Calculated properties

Compound; Space group; System; Method; Remark; Computed band gap [eV]; experiment
triclinic AgCoF6; P-1; -; DFT-HSE06; -; 1.92; -
rhombohedral RaMg2Sb2O8; R-3; -; DD-r2SCANH with spin-orbit coupling; -; 5.52; -
tetragonal Ag2CdSiTe4; I-4; -; an optimally tuned hybrid with spin-orbit coupling; -; 1.68; -
orthorhombic RbMoSbO6; Ima2; -; DFT-HSE06; -; 3.91; -
cubic AcAs; Fm-3m; -; DFT-r2SCAN; -; 0.34; -
γ-Mg2SiO4; -; -; DD-RSH-CAM; -; 9.18; Mg2SiO4 (forsterite, Pnma): band gap 8.4 eV (single crystal)
tetragonal PbBiO2I; I4mm; -; DFT-HSE06; -; 2.58; PbBiO2I (alloy, I4/mmm): band gap 2.34 eV (optical absorption)
rhombohedral K4HgAs2; R-3m; -; HSE06+D3; -; 1.51; -
wolframite-type GaTaO4; P2/c; -; DFT-HSE06; -; 5.17; band gap 4.61 eV (powder, diffuse reflectance)
K3NdSb2O6; P-3; -; DFT-HSE06; 4f levels left out; 3.94; -
orthorhombic ZnHf2O5; Cmcm; start: r²SCAN; GW (G0W0@r2SCAN); -; 6.19; -
monoclinic Sr4Cu2O7; P21/c; -; DD-r2SCANH with spin-orbit coupling; -; 2.23; -
orthorhombic GaAl2P3; Imm2; -; DFT-HSE06; -; 2.28; -
cubic Ba4Ta6O19; I23; -; DFT-HSE06; -; 3.31; -
triclinic Cu2ZnSiSe2S2; P1; -; DFT-HSE06; -; 2.41; -
monoclinic Ru2SeS3; P21; -; DFT-HSE06; -; 1.46; -
orthorhombic SrCaMgP2; Cmc21; -; DD-r2SCANH with spin-orbit coupling; -; 2.10; -
monoclinic TiGeTe6; C2/m; -; DFT-HSE06; -; 0.56; -
hexagonal In2Se2S; P61; -; DFT-HSE06; -; 2.11; -
tetragonal CuCd2InS4; I-42m; -; DD-RSH-CAM with spin-orbit coupling; -; 2.06; -
monoclinic TlLaO3; P21/m; -; G0W0 with spin-orbit coupling; -; 2.95; -
rhombohedral KPt2Se3; R-3m; -; DFT-r2SCAN; -; 1.11; -
rhombohedral AlGeTe; R-3m; -; G0W0 with spin-orbit coupling; -; 1.32; -
triclinic Cu2ZnSiTe3S; P1; -; DD-RSH-CAM with spin-orbit coupling; -; 1.57; -